iron aluminum silicide Fe3Al2Si4 (space group #63) by PBEsol -> calculated bandgap 0.0 eV
lithium bismuth oxide Li3BiO4 (space group #139) by evGW@r²SCAN -> calculated Eg^dir 3.416 eV
ScBr2I (space group #12), biaxially strained by +1.2% in the (001) plane by HSE06+D3 -> calculated Eg^dir 3.919 eV, harmonic mean of the directional hole effective masses 0.814 m0, E_strained − E_unstrained 1.210 meV atom⁻¹, average in-plane normal stress (+ tensile, − compressive) 0.507 GPa
tantalum molybdenum silicide TaMoSi (space group #62) by PET-OMat-S (machine-learned potential) (remark: without LO-TO splitting) -> maximum zone-center phonon frequency (no LO-TO splitting) 451 cm⁻¹
cobalt nickel silicide CoNiSi2 (space group #4), biaxially strained by +3.6% in the (010) plane by PBEsol (remark: doubtful: the average over energy may be far from the value at the Fermi level itself, and can even change the other way) -> DOS within ~0.2 eV of EF 0.417 states/eV per atom
copper gallium titanium sulfide CuGaTi2S6 (space group #146) by r2SCAN -> calculated bandgap 0.4 eV
magnesium ruthenium oxide MgRuO4 (space group #88) by r2SCAN -> DOS within ~0.4 eV of EF 0.249 states/eV per atom, DOS spin polarization near EF 59.43 %, largest local magnetic moment (spin contribution) 1.091 Bohr magnetons
cesium bismuth telluride CsBiTe2 (space group #160) by HSE06 (remark: doubtful) -> harmonic mean of the directional hole effective masses 1.725 m0
Sr2Zn3GaSn4 (space group P-4m2) by r2SCAN -> mean atomic volume 25 Å^3/atom
intermetallic Ru5Ir (space group #38) by PBEsol -> mean atomic volume 13 Å^3/atom
cesium rubidium potassium arsenide Cs4RbKAs2 (space group #189) by PBEsol -> mean atomic volume 43 Å^3/atom
intermetallic Ir2CdGa (space group #225) by LDA (remark: without LO-TO splitting) -> maximum zone-center phonon frequency (no LO-TO splitting) 217 cm⁻¹
lithium tin telluride Li2SnTe3 (space group #8), ordered Imm2 structure by HSE06 -> calculated bandgap 1.1 eV
cobalt aluminum germanide CoAl6Ge2 (space group #190) by r2SCAN -> formation energy per atom 0.1 eV atom⁻¹
intermetallic YIrAl (space group #189) by LDA -> DOS within ~0.2 eV of EF 0.658 states/eV per atom
scheelite-type barium molybdate by B3PW91 -> calculated bandgap 6.0 eV [observed: band gap = 4.43 eV (Urbach fit of absorption edge)]
zirconium titanium platinum silicide ZrTiPt2Si2 (space group #115) by PBEsol -> θD from the mean sound velocity 354.9 K
copper uranium oxide Cu4UO5 (space group #87) by r2SCAN (remark: doubtful) -> harmonic mean of the directional hole effective masses 2.224 m0
Zr2TiS4Se2 (space group #156) by r²SCAN+D3(BJ) (remark: doubtful: the gap is so narrow that the bands may be inverted) -> electron band mass 0.51 m0
orpiment (diarsenic trisulfide) by LDA -> harmonic mean of the directional hole effective masses 1.079 m0
IrCr2SbO8 (space group Cmmm), -1.5% uniaxial strain along [001] by CHGNet 0.3.0 (machine-learned potential) -> E_strained − E_unstrained 1.878 meV atom⁻¹, σ_uniaxial (tensile > 0) -3.531 GPa
wolframite-type nickel molybdate, +1.6% [010] uniaxial strain by HSE06 -> net magnetization 0.3 Bohr magnetons per atom
VPtSe3Te (space group #8), biaxially strained by +2% in the (100) plane by PBEsol+DMFT -> largest lasting magnetic moment of any d shell in the paramagnetic regime 1.288 Bohr magnetons, maximum instantaneous local moment of a d shell 2.077 Bohr magnetons
MoSSe (space group #6) by GFN1-xTB (tight binding) (remark: doubtful: it relaxed to a cell whose proportions differ from the given one's by over 8%) -> mean atomic volume 19 Å^3/atom